Computed values

Bi (bismuth), thin (11-20)-oriented layer, with a thickness of about 9 Å by GGA-PBE (remark: doubtful) → density of states N(E) averaged over approximately E_F ± 0.2 eV 0.242 states/eV per atom
monoclinic Bi2Sb2S3Te2Se (Cm, No. 8), free-standing 2D crystal, number of layers: 2 by PBE+D3(BJ) → electron band mass 0.27 m0
ScAsSeTe2, free-standing 2D crystal by PW91 (remark: doubtful) → valence band maximum below the vacuum level 5.67 eV
keatite (silica) (P43212, No. 96) by Vashishta (force field) → cell volume per atom 13.6 Å^3/atom [experiment: volume = 13.22 Å³/atom (293 K, diffraction)]
monoclinic SnSi2O6 (C2, No. 5) by GGA-PBEsol → cell volume per atom 14.2 Å^3/atom
Sn2TeS2Se (Cm) by PBE+D3(BJ) → crystal density 5.545 g/cm3, average nearest-neighbor distance ⟨d_NN⟩ 2.658 Å, lattice parameter a 13.71 Å, lattice constant b 3.838 Å, unit-cell edge length c 6.589 Å, angle β between the conventional lattice vectors a and c 118.6 deg
FeCl2 (R-3m), sheet, 4 layers by rev-vdW-DF2 → work function Φ 5.69 eV
Ta2Nb2SeS3Te4, free-standing 2D crystal by PET-OMAD-S (machine-learned potential) → heat of formation -0.73 eV atom⁻¹